Computed values

With GGA-PBE, we obtain for the (100) surface of CsVAs₂Te₇ in C2 (thickness t = 5.3 Å) a valence band maximum below the vacuum level of 4.71 eV. Calculations on an ultrathin sheet of ordered GaSe₀.₅S₀.₅ in P3m1 (1-layer-thick film) with PBE+D3(BJ) (remark: doubtful) yield a valence band maximum below the vacuum level of 6.21 eV. Calculations on the (100) surface of GeSi₂C₂Sn in I4̄m2 (thickness t = 3.5 Å) with GGA-PBE yield a valence band maximum below the vacuum level of 3.82 eV. Calculations on the (112̄0) surface of ScAuGe in P6₃mc (thickness t = 8.6 Å) with GGA-PBEsol yield a valence band maximum below the vacuum level of 4.21 eV. With HSE06@PBE, we obtain for the (001) surface of YNbO₄ in P2/c (thickness t = 7.9 Å) a valence band maximum below the vacuum level of 8.39 eV. Calculations on the (010) surface of AlGa3N4 in Cm (6.4 Å film) with GGA-PBE yield a valence band maximum below the vacuum level of 5.87 eV. With GGA-PBE, we obtain for the (001) surface of orthorhombic perovskite CaTiO₃ (thickness t = 5.3 Å) a valence band maximum below the vacuum level of 6.04 eV. With GGA-PBEsol, we obtain for the (010) surface of RbBSe₃ in P2₁/c (thickness t = 6.1 Å) a valence band maximum below the vacuum level of 3.81 eV. Calculations on a sheet of Mg4H2O5 in P-3m1 (2 layers) with LDA yield a valence band maximum below the vacuum level of 3.84 eV. Calculations on the (10-11) surface of ilmenite NaSbO3 in R-3 (18.0 Å film) with r²SCAN yield a valence band maximum below the vacuum level of 6.64 eV. Calculations on the (100) surface of orthorhombic MgGeN2 in Pna21 (13.7 Å film) with WC yield a valence band maximum below the vacuum level of 4.60 eV. As measured, GaAs (F-43m) has an ionisation energy of 5.55 eV ((001) face, c(2x8) reconstruction, work function plus Fermi level position). Calculations on the (001) surface of SC16 GaAs in Pa3̄ (thickness t = 10.6 Å) with HSE03 yield a valence band maximum below the vacuum level of 5.04 eV. With LDA, we obtain for the (111) surface of cubic Ag₂O (thickness t = 8.0 Å) a valence band maximum below the vacuum level of 5.39 eV. Calculations on the (10-11) surface of Li2ZrN2 in P-3m1 (7.5 Å film) with r²SCAN yield a valence band maximum below the vacuum level of 3.43 eV. With HSE06, we obtain for an ultrathin sheet of ScGe₂SbSe₅ in P3m1 (1-layer-thick film) (remark: doubtful) a valence band maximum below the vacuum level of 5.10 eV. With r²SCAN, we obtain for the (11-20) surface of H2Cd2O2BrCl in P3m1 (7.4 Å film) a valence band maximum below the vacuum level of 7.37 eV. In the lab, GaSe (P-6m2) shows an ionisation energy of 5.4 eV (ultraviolet photoemission in ultrahigh vacuum). Calculations on an ultrathin sheet of γ-GaSe in R3m (3-layer-thick film) with PBE+D3(BJ) yield a valence band maximum below the vacuum level of 5.32 eV. With LDA, we obtain for an ultrathin sheet of ordered AlSe₀.₅S₀.₅ in P6₃mc (3-layer-thick film) (remark: doubtful) a valence band maximum below the vacuum level of 5.59 eV. Calculations on the (100) surface of MgCd₄Se₂Te₃ in I4̄m2 (thickness t = 6.7 Å) with GGA-PBEsol yield a valence band maximum below the vacuum level of 5.23 eV. Experiment gives ZnS (phase not stated) an ionisation energy of 7.5 eV. With PBEsol+D3(BJ), we obtain for the (112̄0) surface of 15R-ZnS in R3m (thickness t = 7.6 Å) a valence band maximum below the vacuum level of 6.15 eV. Calculations on a (110)-cut slab of ordered Zn₀.₅Cd₀.₅O (thickness ≈ 9 Å, indexed as {100} in the underlying cubic cell, Sr substituted for the outermost Cd) with HSE03 yield a valence band maximum below the vacuum level of 2.87 eV. Calculations on the (001) surface of Al₄GeO₈ in C2/m (thickness t = 22.8 Å) with r²SCAN yield a valence band maximum below the vacuum level of 6.92 eV. In experiments on the (110) surface of ZnTe (F-43m), the ionisation energy is 5.76 eV ((110) face). Calculations on the (110) surface of ZnTe in F4̄3m (thickness t = 6.6 Å) with GGA-PBE yield a valence band maximum below the vacuum level of 5.25 eV. With r2SCAN+rVV10, we obtain for an ultrathin sheet of ZrSe₃ in P2₁/m (2-layer-thick film) a valence band maximum below the vacuum level of 5.62 eV. Calculations on the (010) surface of Na₂Zn₂S₃ in P2₁/c (thickness t = 3.5 Å) with SCAN yield a valence band maximum below the vacuum level of 4.95 eV. Calculations on the (001) surface of pyrite-type OsS₂ (thickness t = 8.4 Å) with GGA-PBEsol yield a valence band maximum below the vacuum level of 4.88 eV. Calculations on the (001) surface of pyrite PtP₂ (thickness t = 11.4 Å) with SCAN yield a valence band maximum below the vacuum level of 5.60 eV. With GGA-PBE, we obtain for the (100) surface of SrCaTi₂O₆ in I4̄2m (thickness t = 10.8 Å) a valence band maximum below the vacuum level of 6.25 eV. With GGA-PBEsol, we obtain for the (001) surface of ordered Sc₀.₅Al₀.₅N in I4₁/amd (thickness t = 6.3 Å) a valence band maximum below the vacuum level of 3.85 eV. With RPBE, we obtain for the (010) surface of Ga₃P₂As in Imm2 (thickness t = 5.9 Å) a valence band maximum below the vacuum level of 5.08 eV. With LDA, we obtain for an ultrathin sheet of rhombohedral CrBr₃ (1-layer-thick film) a valence band maximum below the vacuum level of 6.29 eV. With LDA, we obtain for the (10-10) surface of wurtzite MgTe in P63mc (12.0 Å film) a valence band maximum below the vacuum level of 6.02 eV.